Computed values

formula & symmetry & measured & theory & bulk modulus [GPa] \\
\hline
orthorhombic V$_6$CrMo$_3$ & Amm2 & - & PBEsol & 228 \\
tetragonal YSc$_2$Rh$_3$ & P4/mmm & - & PBEsol & 141 \\
hexagonal ZrPd$_3$Si$_2$ & P6/mmm & - & PET-OMat-S (machine-learned potential) & 151 \\
rhombohedral Sc$_2$O$_3$ (scandia) & R$\bar{3}$ & Sc2O3 (Ia-3): bulk modulus = 188 GPa (isothermal) & r2SCAN & 152 \\
monoclinic InGa$_3$NAs$_3$ & Cm & - & PET-OMAD-S (machine-learned potential) & 72 \\
Na4Br3I & Pm-3m & - & PET-OMAD-S (machine-learned potential) & 20 \\
tetragonal Mg$_2$AlSn & I4/mmm & - & HSE06 & 51 \\
rhombohedral Cd$_3$HgZn$_3$Te$_7$ & R3m & - & PBEsol & 44 \\
trigonal Sr$_2$MgS$_3$ & P$\bar{3}$m1 & - & PET-OMat-S (machine-learned potential) & 54 \\
CaMgGe & P63/mmc & - & SevenNet-0 (machine-learned potential) & 44 \\
trigonal HfTi$_2$Te$_6$ & P$\bar{3}$1m & - & rVV10 & 33 \\
cubic Mo$_3$Pb & Pm$\bar{3}$n & - & PET-OMAD-S (machine-learned potential) & 217 \\
hexagonal ZrPdSi & P$\bar{6}$2m & - & MACE-MPA-0 (machine-learned potential) & 152 \\
orthorhombic TaTi$_2$MoCo$_2$ & Fmm2 & - & PBEsol & 209 \\
TiMoGeC3 & P3m1 & - & PBEsol & 188 \\
K2CdThTe2S2 & P2/m & - & PET-MAD-S 1.6+D3(BJ) (machine-learned potential) & 34 \\
KAg2 & Imma & - & PET-OMAD-S (machine-learned potential) & 31 \\
monoclinic In$_5$P$_3$As$_2$ & C2 & - & PBEsol & 62 \\
trigonal Sc$_4$Al$_2$CN & P$\bar{3}$m1 & - & PET-MAD-S 1.6 (machine-learned potential) & 89 \\
AuAgIn & P4/nmm & - & PBEsol & 100 \\
trigonal Zr$_6$C$_2$O & P$\bar{3}$1m & - & MACE-MPA-0 (machine-learned potential) & 136 \\
tetragonal InZr$_2$Ti & P4/mmm & - & PET-MAD-S 1.6 (machine-learned potential) & 87 \\
orthorhombic Na$_2$InI$_3$ & Immm & - & PET-MAD-S 1.6 (machine-learned potential) & 17 \\
hexagonal YRh$_3$Ga$_2$ & P6/mmm & - & PET-OMAD-S (machine-learned potential) & 157 \\